## LaCo (#194)
DFT-PBEsol results
V/N: 21.5 Å^3/atom

## LaLuO3 (#10), 1 + 1 superlattice
DFT-r2SCAN results
V/N: 14.7 Å^3/atom

## anti-ThCr2Si2-type Gd2BiO2
PBEsol+SOC results
magnetization M: 2.77 μ_B/atom

## ZrTa2N (P4/nmm)
AM05 results
computed band gap: 0.00 eV

## TaIr (P4/mmm)
PET-OMat-S (machine-learned potential) results
C44: 117.7 GPa
highest Γ-point phonon frequency of the simulation cell: 166.2 1/cm
VRH Poisson's ratio: 0.330
longitudinal wave speed c_L in a polycrystal: 4.529 km s⁻¹
polycrystalline shear wave velocity: 2.280 km s⁻¹
elastic-constant Debye temperature T_D: 301.2 K

## Zn2Si (Fm-3m)
PET-OMat-S (machine-learned potential) results
K_0: 69 GPa

## Po2Bi2S, isolated sheet, two layers, parallel, Po over Po
PBEsol+D3 results
binding energy per unit area between the two layers: 0.320 J/m2

## BaSrGaNbO6 (#166), 2 + 2 superlattice
N12 results
V/N: 12.5 Å^3/atom

## Gd3GaO (#221)
DFT-r2SCAN results
V/N: 21.6 Å^3/atom

## NiSi2 (#225)
DFT-HSE06 results
V/N: 13.0 Å^3/atom
experiment: volume 13.17 Å³/atom (diffraction)

## CsKCeI5Br (#8), 1 + 1 superlattice
LAK results
remark: doubtful: it includes the strain energy of another functional's geometry
formation energy per atom: -1.78 eV per atom

## NiGe2 (#58)
DFT-r2SCAN results
crystal density: 7.365 g/cm3
mean nearest-neighbour distance: 2.389 Å
lattice parameter a: 5.687 Å
length of lattice vector b: 5.787 Å
unit-cell parameter c: 2.795 Å
average distance from Ni to its 6 nearest neighbors: 2.396 Å

## Ti3Al (P63/mmc)
DFT-r2SCAN results
V/N: 16.6 Å^3/atom
experiment: volume 16.72 Å³/atom (300 K, diffraction)

## MnFe6Pt (#25)
MACE-MPA-0 (machine-learned potential) results
V/N: 12.5 Å^3/atom

## NbS2H, sheet, two layers, turned 180°, S over S
rev-vdW-DF2 results
binding energy per unit area between the two layers: 0.229 J/m2

## TaNbS (P4mm), 1 + 1 superlattice
DFT (LDA) results
density of states N(E) averaged over approximately E_F ± 0.4 eV: 0.558 states/eV per atom

## MgCdScN (#10), 1 + 1 superlattice
AM05 results
density of states N(E) averaged over approximately E_F ± 0.4 eV: 0.752 states/eV per atom

## HfZrNi4Si4 (#67), 2 + 2 superlattice
DFT-PBEsol results
density of states N(E) averaged over approximately E_F ± 0.4 eV: 0.574 states/eV per atom

## PtCu3 (#139)
DFT (LDA) results
density of states N(E) averaged over approximately E_F ± 0.4 eV: 0.332 states/eV per atom

## Bi2O3 (#164)
DFT-r2SCAN results
C44: 46.72 GPa
VRH Poisson's ratio: 0.387
longitudinal wave speed c_L in a polycrystal: 4.114 km s⁻¹
polycrystalline shear wave velocity: 1.770 km s⁻¹
elastic-constant Debye temperature T_D: 239.5 K
experiment: Bi2O3 (α, P21/c): Debye temperature 316 K

## Sc2AlGaN4 (#6), 1 + 1 superlattice
HSE06+BSE results
median photon energy of the optical transitions: 6.288 eV

## wolframite-type MnMoO4
DFT-HSE06 results
computed band gap: 1.68 eV

## Ba2Au2GaSn (Pmc21), 1 + 1 superlattice
DFT-HSE06 results
formation energy per atom: -0.64 eV per atom

## VPd2 (#71)
HSEsol+SOC results
density of states N(E) averaged over approximately E_F ± 0.4 eV: 0.586 states/eV per atom